compound; space group; system; theory; remark; result; observed
Tl2PdF3Cl; Amm2; -; DFT (PBEsol); -; "harmonic average of the effective mass of holes over crystal directions 0.850 m₀; GH 8.70 GPa; Hill Young's modulus EH 23.24 GPa; Poisson's ratio (Hill) 0.336; vL (polycrystal) 2.290 km s⁻¹"; -
orthorhombic Cu₂CdGeS₄; -; under uniaxial strain of +0.8% in the [001] direction; DFT (r2SCAN); -; "harmonic average of the effective mass of holes over crystal directions 0.478 m₀; strain energy Es 0.439 meV atom⁻¹; uniaxial stress σ (positive in tension) 0.955 GPa"; -
Pb₃SnTe₄; C2/m; under biaxial strain of +1% in the (001) plane, other dimensions fixed; MS2; doubtful; harmonic average of the effective mass of holes over crystal directions 0.099 m₀; -
InGaAl₈As₄P₆; Pm; (001)-plane biaxial strain: -0.75%; DFT (r2SCAN); -; "harmonic average of the effective mass of holes over crystal directions 0.339 m₀; strain energy Es 1.479 meV atom⁻¹; average in-plane normal stress (+ tensile, − compressive) -1.434 GPa"; -
SnC; P6₃mc; under uniaxial strain of -0.8% in the [11-20] direction; DFT (PBEsol); -; "harmonic average of the effective mass of holes over crystal directions 0.226 m₀; strain energy Es 0.844 meV atom⁻¹; uniaxial stress σ (positive in tension) -1.913 GPa"; -
InAl4PSb4; I-4; at 1 GPa; DFT (r2SCAN); -; "harmonic average of the effective mass of holes over crystal directions 0.246 m₀; GH 33.54 GPa; Hill Young's modulus EH 85.49 GPa; elastic stiffness c11 101.0 GPa; elastic stiffness c12 40.58 GPa"; -
La₂GeCl₂; R-3m; (0001)-plane biaxial strain: +2.4%; HSE06+D3; doubtful: two programs disagree under rev-vdW-DF2; harmonic average of the effective mass of holes over crystal directions 0.732 m₀; -
C₄HN₅; P2₁/c; under uniaxial strain of +0.5% in the [100] direction; r²SCAN+D3(BJ); -; harmonic average of the effective mass of holes over crystal directions 5.504 m₀; -
SnSi₄O₉; C2; -; r²SCAN+rVV10; doubtful; harmonic average of the effective mass of holes over crystal directions 2.788 m₀; -
vacancy-ordered double perovskite Rb₂SeBr₆; -; under an applied pressure of 8 GPa; TASK; -; harmonic average of the effective mass of holes over crystal directions 1.053 m₀; -
Al₂TeO₆; P-31m; (11-20)-plane biaxial strain: -1.5%; DFT (PBEsol); -; "harmonic average of the effective mass of holes over crystal directions 0.864 m₀; strain energy Es 6.702 meV atom⁻¹; average in-plane normal stress (+ tensile, − compressive) -7.562 GPa"; -
Bi₂O₂Se; I4/mmm; -; DFT-LDA; -; harmonic average of the effective mass of holes over crystal directions 0.465 m₀; hole mass 0.3 m_e (single crystal, transverse, ARPES)
LiCd₂AlSe₄; I-4; -; SCAN+rVV10; -; harmonic average of the effective mass of holes over crystal directions 0.462 m₀; -
NaTaO₃; Pnma; under an applied pressure of 3 GPa; SG4; -; harmonic average of the effective mass of holes over crystal directions 2.088 m₀; -
HfZr₃O₈; C222; in the HfTi₃O₈ lattice; LAK; -; harmonic average of the effective mass of holes over crystal directions 1.194 m₀; -
Pb₄O₂TeSe; Amm2; -; r²SCAN+rVV10; doubtful; harmonic average of the effective mass of holes over crystal directions 0.463 m₀; -